trigonal Si2CGe in P3m1, -1.2% uniaxial strain along [0001]; r²SCAN; density of states within about 0.2 eV of the Fermi energy 0.176 states/eV per atom; avg. Fermi velocity v_F 4.475 10⁵ m/s; E(ε) − E(0) 2.128 meV atom⁻¹; longitudinal stress in uniaxial tension (+) or compression (−) -3.770 GPa
orthorhombic Ta2Nb3C2N3 in Amm2, -1% biaxial strain in the (001) plane; LDA; density of states within about 0.2 eV of the Fermi energy 0.462 states/eV per atom; E(ε) − E(0) 5.108 meV atom⁻¹; average in-plane normal stress (+ tensile, − compressive) -7.795 GPa
tetragonal Pb2NbTiO6 in P4/mmm; PBE; density of states within about 0.2 eV of the Fermi energy 0.248 states/eV per atom
HfZrGe2O8 in Pmmm; MACE-MPA-0 (machine-learned potential) (remark: without LO-TO splitting); highest-frequency Γ mode without LO–TO splitting 843 cm⁻¹
tetragonal ordered Cd0.5Hg0.5Se in P-4m2, -1% biaxial strain in the (001) plane; PBE+D3(BJ); E(ε) − E(0) 0.632 meV atom⁻¹; average in-plane normal stress (+ tensile, − compressive) -0.357 GPa
ZrSSe, 2D form, +0.5% biaxial strain in its plane; PBE; computed VBM–CBM gap 0.68 eV
Cd4HgSe5 in I-4m2; Stillinger-Weber (force field); bulk elastic modulus 53 GPa
monoclinic CaZrPd4P4 in C2/m; r²SCAN; average of the 8 shortest interatomic distances from the Zr site 2.993 Å
trigonal Au3Sb4Sn2 in P-3m1; PBEsol; formation energy from the elements -0.03 eV per atom
Nb; AM05; density of states within about 0.2 eV of the Fermi energy 1.523 states/eV per atom; avg. Fermi velocity v_F 5.574 10⁵ m/s
monoclinic PdAs6H12O4 in C2/m; LDA; electron effective mass 1.32 mₑ
trigonal Ag3TaSb2O9 in P-3m1; LDA; mass density 8.354 g/cc; nearest-neighbor distance averaged over all atoms 2.107 Å; unit-cell parameter a 5.510 Å; lattice parameter c 6.745 Å; average of the 12 shortest interatomic distances from the Ag site 2.754 Å
InScSbI in P-6m2; PBE; computed VBM–CBM gap 0.00 eV
orthorhombic MgHf2Nb in Pmm2; PBE; mass density 9.351 g/cc; nearest-neighbor distance averaged over all atoms 3.016 Å; unit-cell parameter a 3.037 Å; lattice parameter b 4.979 Å; lattice parameter c 5.569 Å; average of the 12 shortest interatomic distances from the Mg site 3.120 Å
Pb2P2S7 in C2; mBJ; directionally averaged hole effective mass (harmonic mean) 1.359 mₑ
WPCl, 2D form, +2% biaxial strain in its plane; HSE06@PBE; computed VBM–CBM gap 1.45 eV
BaBiO3 in Pm-3m; PBEsol; mass density 7.882 g/cc; nearest-neighbor distance averaged over all atoms 2.362 Å; unit-cell parameter a 4.363 Å; smallest separation between any bismuth atom and another atom 2.182 Å; vs observed: BaBiO3 (orthorhombic): density = 7.88 g/cm³
tetragonal PrOBr in P4/nmm; PBEsol; highest spin magnetic moment among all atomic sites 1.887 μ_B
tetragonal SnSi11 in P-4m2, +2% biaxial strain in the (001) plane; GFN1-xTB (tight binding); minimum optical phonon frequency ω_min at the Γ point (imaginary modes negative) 52.88 cm⁻¹
TaMo in R-3m, +1.5% biaxial strain in the (0001) plane; r²SCAN; relative change in the (0001) interplanar spacing -1.445 %
rhombohedral GaP in R-3m, +2% biaxial strain in the (11-20) plane; PBE; atomic volume 21.7 Å³/atom; vs observed: unstrained GaP (F-43m): volume = 20.24 Å³/atom (diffraction)
orthorhombic AgFeO2 in Cmcm, +2% uniaxial strain along [100]; PBE; largest normal-mode wavenumber at the simulation cell's Brillouin-zone center 583.7 cm⁻¹; highest spin magnetic moment among all atomic sites 3.627 μ_B; E(ε) − E(0) 2.055 meV atom⁻¹
rhombohedral EuCo12B6 in R-3m; PBE+U; net spin moment 0.03 μB/atom
rhombohedral Tl3AsS3 in R3m, -1% biaxial strain in the (11-20) plane; rSCAN; electron effective mass 0.33 mₑ